First-principles data

In5PAs2Sb2 (R3m) | r2SCAN | volume 30.5 Å³/atom
ordered Sc0.8In0.2N (C2/m) | optB88-vdW | mean electron mass 0.42 m_e
NiPtRhRu (Pmmm) | revPBE | density of states within about 0.2 eV of the Fermi level 1.729 states/eV per atom | mean Fermi velocity 2.834 10⁵ m/s | largest spin moment on one atom 0.000 μB
TiNbHf2O8 (Pmm2) | WC | net moment 0.07 μB/atom
TaTiSiGe (Pmmm), +2.25% (001) biaxial strain, out-of-plane dimension fixed | LDA | density of states within about 0.2 eV of the Fermi level 0.502 states/eV per atom
Mn3Ge (Pm-3m) | LDA | volume 11.3 Å³/atom
SnSi5 (Imm2), under biaxial strain of -2% in the (001) plane | PBEsol | lowest optical phonon at the zone centre (negative if imaginary) 77.60 cm⁻¹
Al8NiLa2 (P4/mmm) | r²SCAN+rVV10 (remark: doubtful: it includes the strain energy of another functional's geometry) | energy of formation -0.35 eV/atom
ordered As2Se1.5S1.5, two-dimensional crystal, uniaxial strain of +1% parallel to the shortest primitive vector | PBE (remark: doubtful) | hole mass (harmonic mean over directions) 1.159 m_e
CH (P-3m1) | r²SCAN+rVV10 | shear modulus (Hill average) 72.35 GPa | Young's modulus (Hill average) 169.4 GPa | elastic constant C11 576.5 GPa | elastic constant C12 42.68 GPa | elastic constant C13 3.56 GPa
SnGeSi2O8 (Pm), +2% biaxial strain in the (010) plane | PBE | calculated band gap 1.81 eV
NbSe2 (P-3m1), on the lattice of NbS2 | LDA | density of states within about 0.2 eV of the Fermi level 0.493 states/eV per atom | mean Fermi velocity 5.772 10⁵ m/s
ordered Ga0.2Al0.8P0.2As0.8 (R3m), under biaxial strain of +1% in the (0001) plane | BLYP | calculated smallest direct gap 1.220 eV
hexagonal close-packed nickel, under biaxial strain of -1.5% in the (0001) plane | EAM (force field) | volume 10.6 Å³/atom; vs experiment: unstrained Ni (Fm-3m): volume = 10.94 Å³/atom (diffraction)
ordered Cd0.6Hg0.4S0.6Se0.4 (R3m), under biaxial strain of -0.5% in the (0001) plane | HSE06+D3(BJ) | calculated band gap 0.62 eV
CdPSe3 (R-3), -1% biaxial strain in the (0001) plane | rev-vdW-DF2 | volume 24.6 Å³/atom